* ZrAs2 (Pnma): PET-OMAD-S (machine-learned potential) volume 18.6 Å³ per atom [experimental value: volume = 18.87 Å³/atom (diffraction)]